At the r2SCAN0 level, Cu2ZnSnS4 [P-42c] shows a computed largest energy gap near the Fermi level of 2.173 eV and a computed HOMO-LUMO energy gap ΔE_HL of 2.173 eV.
At the TM level, Se substituting for Cl (site 4 of 4) in KMo2O2Cl7 [C2/c] (1 in 14) shows a computed largest energy gap near the Fermi level of 1.086 eV and a computed HOMO-LUMO energy gap ΔE_HL of 1.086 eV.
According to DFT-r2SCAN, a H_{i}^0 center in In7P3As4 [#44] (28-site supercell) has a computed largest energy gap near the Fermi level of 0.449 eV and a computed HOMO-LUMO energy gap ΔE_HL of 0.000 eV.
According to r2SCANh, In2Ga2Al3Sb7 [#44] has a computed largest energy gap near the Fermi level of 1.299 eV and a computed HOMO-LUMO energy gap ΔE_HL of 1.299 eV.
According to M06-SX, Li substituting for Mo in CuMoO4-III [P-1] (1 in 4) (remark: not the ground state) has a computed largest energy gap near the Fermi level of 2.171 eV, a computed HOMO-LUMO energy gap ΔE_HL of 2.171 eV, a total spin moment m_s of the cell of 1 μ_B and a maximum site-projected spin moment of 1.035 μ_B.
At the GW (G0W0@r2SCAN) level, In3Ga3Se5Te [#156] shows a computed largest energy gap near the Fermi level of 1.332 eV and a computed HOMO-LUMO energy gap ΔE_HL of 1.332 eV.
According to DFT-HSE06, a Ti_{Fe} center in FeSO4F [#15] (substituted fraction x = 1/4) (remark: not the ground state) has a computed largest energy gap near the Fermi level of 2.796 eV, a computed HOMO-LUMO energy gap ΔE_HL of 0.107 eV, a total spin moment m_s of the cell of 14 μ_B and a maximum site-projected spin moment of 4.095 μ_B.
At the HISS level, Y2InAlN4 [Pm] shows a computed largest energy gap near the Fermi level of 2.680 eV and a computed HOMO-LUMO energy gap ΔE_HL of 2.680 eV.
At the r2SCAN+rVV10 level, a Sb_{S} center in Cu2InBS4 [#82] (substituted fraction x = 1/20) shows a computed largest energy gap near the Fermi level of 0.855 eV and a computed HOMO-LUMO energy gap ΔE_HL of 0.216 eV.
According to DFT-r2SCAN, a V_{K}^0 center in CsKO2 [#15] (32-site supercell) (remark: doubtful: the cell's symmetry or starting geometry may have kept it from a lower structure) has a computed largest energy gap near the Fermi level of 2.310 eV and a computed HOMO-LUMO energy gap ΔE_HL of 0.182 eV.
At the DFT-HSE06 level, a P_{C} center in Y2CS [#166] (substituted fraction x = 1/7) shows a computed largest energy gap near the Fermi level of 0.400 eV and a computed HOMO-LUMO energy gap ΔE_HL of 0.000 eV.
At the HISS level, Zn2SiO4-II shows a computed largest energy gap near the Fermi level of 5.738 eV and a computed HOMO-LUMO energy gap ΔE_HL of 5.738 eV. When Zn2SiO4 (willemite, R-3) is measured, the band gap is 5.4 eV.
At the PBE0-1/3 level, a Sn_{Mg}^0 center (site 1 of 2) in Mg2PbSnSe4 [#25] (32-site supercell) shows a computed largest energy gap near the Fermi level of 1.669 eV and a computed HOMO-LUMO energy gap ΔE_HL of 1.669 eV.
At the DFT-HSE06 level, a Mg_{Na} center (site 1 of 2) in Na3TaS4 [#121] (substituted fraction x = 1/15) shows a computed largest energy gap near the Fermi level of 3.202 eV, a total spin moment m_s of the cell of 1 μ_B and a maximum site-projected spin moment of 0.165 μ_B.
At the HISS level, a Zn_{Cd} center in CdSiP2 [#122] (x_Zn = 10%) shows a computed largest energy gap near the Fermi level of 2.284 eV and a computed HOMO-LUMO energy gap ΔE_HL of 2.284 eV. In experiments on undoped CdSiP2 (I-42d), the band gap is 2.2 eV.
According to r2SCAN50, a Sn_{As} center (site 1 of 2) in Rb2As2SSe3 [#1] (substituted fraction x = 1/8) (remark: doubtful) has a computed largest energy gap near the Fermi level of 3.528 eV.
According to DFT-HSE06, a neutral Ga vacancy (site 1 of 2) in ScInGaN3 [P3m1] (36-atom cell) has a computed largest energy gap near the Fermi level of 0.508 eV, a computed HOMO-LUMO energy gap ΔE_HL of 0.508 eV, a total spin moment m_s of the cell of 3 μ_B and a maximum site-projected spin moment of 0.663 μ_B.
According to r2SCANh, As substituting for P (site 3 of 4) in PtSi4P4 [P1] (25% As) has a computed largest energy gap near the Fermi level of 0.559 eV and a computed HOMO-LUMO energy gap ΔE_HL of 0.559 eV.
According to rev-vdW-DF2, GeBi4Se7 [P-3m1] has a computed largest energy gap near the Fermi level of 0.262 eV and a computed HOMO-LUMO energy gap ΔE_HL of 0.262 eV.
At the r2SCAN+D4 level, a neutral N vacancy (site 4 of 6) in Ga2B5N6As [Cm] (42-atom cell) shows a computed largest energy gap near the Fermi level of 1.300 eV and a computed HOMO-LUMO energy gap ΔE_HL of 0.000 eV.
According to DFT-PBEsol, a S_{O} center (site 1 of 2) in BaO2 [#64] (substituted fraction x = 1/16) has a computed largest energy gap near the Fermi level of 2.737 eV and a computed HOMO-LUMO energy gap ΔE_HL of 2.737 eV.
According to DFT-HSE06, a Th_{i}^0 center in ThS2 [#225] (48-site supercell) has a computed largest energy gap near the Fermi level of 1.679 eV and a computed HOMO-LUMO energy gap ΔE_HL of 1.274 eV.
At the r2SCAN+D3(BJ)-ATM level, a N_{O} center (site 3 of 3) in Lu2Ge2O7 [#12] (substituted fraction x = 1/21) (remark: doubtful) shows a computed largest energy gap near the Fermi level of 2.101 eV.
According to B1WC, Hf substituting for Mg in MgSiO3 post-perovskite [Cmcm] (1 in 12) has a computed largest energy gap near the Fermi level of 5.232 eV and a computed HOMO-LUMO energy gap ΔE_HL of 1.415 eV. When undoped MgSiO3 (enstatite, Pbca) is measured, the band gap is 8.8 eV (300 K, normal-incidence specular reflectance).
At the HISS level, a Hg_{Al} center (site 2 of 3) in In4Al3P3As4 [#8] (substituted fraction x = 1/9) shows a computed largest energy gap near the Fermi level of 1.763 eV and a computed HOMO-LUMO energy gap ΔE_HL of 0.000 eV.
According to TPSSh, a Ta_{V} center in CaV2O6 [#12] (substituted fraction x = 1/6) has a computed largest energy gap near the Fermi level of 3.813 eV and a computed HOMO-LUMO energy gap ΔE_HL of 3.813 eV.
According to HSE06+D3(BJ), Si substituting for In (site 4 of 4) in In4Se3S [Pmm2] (1 in 16) (remark: doubtful) has a computed largest energy gap near the Fermi level of 0.820 eV.
According to DFT-HSE06, an isolated sheet of NaAlP2Se6 has a computed largest energy gap near the Fermi level of 3.148 eV and a computed HOMO-LUMO energy gap ΔE_HL of 3.148 eV.
According to DFT (LDA), a Mg_{In} center (site 1 of 2) in ZnIn2GeO6 [#146] (substituted fraction x = 1/8) has a computed largest energy gap near the Fermi level of 1.694 eV and a computed HOMO-LUMO energy gap ΔE_HL of 0.000 eV.
According to r2SCAN+rVV10, a Mn_{Fe} center in Fe2TiO5 [#15] (substituted fraction x = 1/8) has a computed largest energy gap near the Fermi level of 0.701 eV and a computed HOMO-LUMO energy gap ΔE_HL of 0.701 eV. In the lab, Fe2TiO5 (Cmcm) shows a band gap of 2.2 eV (n-type).
At the DFT-r2SCAN level, a Te_{S} center in MgS [#136] (substituted fraction x = 1/16) shows a computed largest energy gap near the Fermi level of 3.557 eV and a computed HOMO-LUMO energy gap ΔE_HL of 3.557 eV.
At the M05-2X level, a neutral Pt-on-Se antisite (site 4 of 4) in Hf3PtSe8 [P-3m1] (48-atom cell) shows a computed largest energy gap near the Fermi level of 2.769 eV and a computed HOMO-LUMO energy gap ΔE_HL of 2.769 eV.